Computed values

According to GGA-PBE, WTi3Se5Te3 (space group P3m1, No. 156) (under an applied pressure of 0.5 GPa) has a D(E) averaged from about 0.4 eV below to about 0.4 eV above EF of 0.528 states/eV per atom.
At the GGA-PBEsol level, In5AlN6 (space group Cm, No. 8) (under an applied pressure of 7.5 GPa) shows a maximum first-shell bond length around nitrogen of 2.177 Å and a ΔV/V of -4.582 %.
At the PET-MAD-S 1.6 (machine-learned potential) level, Ag6GaSn (space group Pmm2) shows an average volume per atom of 18 A^3/atom.
According to GGA-PBEsol, ZnS (space group P6_3/mmc, No. 194) has an average volume per atom of 16 A^3/atom. Experiment gives ZnS (4-layer polytype, P63mc) a volume of 19.81 Å³/atom (diffraction).
At the GGA-PBE level, LuH3O3 (space group P6_3, No. 173) (biaxially strained by +1.5% in the (11-20) plane) shows a mh* (harmonic average over directions) of 1.089 m0.
At the SCAN level, HfMoS2Te2 (space group P3m1, No. 156) shows a D(E) averaged from about 0.2 eV below to about 0.2 eV above EF of 0.339 states/eV per atom.
At the GGA-PBE level, Co3Pt3Al2 (space group Fmmm, No. 69) (ferromagnetic configuration) shows a D(E) averaged from about 0.4 eV below to about 0.4 eV above EF of 1.045 states/eV per atom, a spin polarization near the Fermi level of -66.45 % and a maximum site-projected spin moment of 1.542 μB.
According to GGA-PBE, InPS4 (space group I-4, No. 82) (+3% [100] uniaxial strain) has a conduction-band effective mass of 0.44 m0.
According to GGA-PBE, WReO6 (space group P4/mmm, No. 123) (biaxially strained by +1.5% in the (110) plane) has an average volume per atom of 14 A^3/atom.
According to SevenNet-0 (machine-learned potential), ZrMo3N4 (space group P-3m1, No. 164) ([1-100], [0001] shear strain component = +2.25%) has a ΔE vs. the undeformed cell of 1.781 meV/atom and a shear stress of 2.392 GPa.
According to GGA-PBE, YCu2Lu (space group Fm-3m, No. 225) has an elastic constant C44 of 37.25 GPa, a Hill-averaged Poisson ratio of 0.289, a polycrystalline P-wave velocity of 3.943 km/s, a vt (polycrystal) of 2.149 km/s and an elastic Debye temperature θD of 260.9 K.
According to GGA-PBEsol, AuAgHg2 (space group Pmm2, No. 25) (biaxially strained by -1.5% in the (001) plane) has an average volume per atom of 19 A^3/atom.